We ran r2SCAN+D3(BJ)-ATM on Hg2Be3S3Te2 (R3m) and found that its volume is 21.6 Å³ per atom.

We ran DFT-PBEsol on AlInB2PAs3 (Cm) and found that its volume is 18.3 Å³ per atom.

When Nb2Mo3 (Fmmm) is calculated with DFT-PBEsol (remark: doubtful: it relaxed to a cell whose proportions differ from the given one's by over 8%), the volume is 16.1 Å³ per atom.

When Au5Cu4 (I4/mmm) is calculated with DFT-r2SCAN, the volume is 15.0 Å³ per atom.

When Ti2HfNbC4 (P4mm) is calculated with DFT-HSE06, the volume is 10.9 Å³ per atom.

When ZnPbF6 (R-3) is measured, the volume is 13.86 Å³/atom (diffraction). We ran DFT-PBEsol on ZnPbF6 (R-3) and found that its volume is 14.3 Å³ per atom.

When Y3Cu3SiGe2 (P-62m) is calculated with optPBE-vdW, the volume is 18.8 Å³ per atom.

We ran DFT-r2SCAN on Cs3CuF6 (P-1) and found that its volume is 20.4 Å³ per atom.

When unstrained InTaO4 (P2/c) is measured, the volume is 11.98 Å³/atom (diffraction). We ran PET-OMAD-S+D3(BJ) (machine-learned potential) on indium tantalate (Cmmm) (under biaxial strain of +1.5% in the (001) plane) and found that its volume is 12.4 Å³ per atom.

We ran PET-OMat-S (machine-learned potential) on Be3Hg2ZnS6 (P3m1) (-3.6% biaxial strain in the (0001) plane) and found that its volume is 18.1 Å³ per atom.

We ran DFT-HSE06 on PbSbO2F (P2_1/m) and found that its volume is 18.9 Å³ per atom.

When Ga4PAs2Sb (Amm2) is calculated with DFT-PBEsol, the volume is 23.4 Å³ per atom.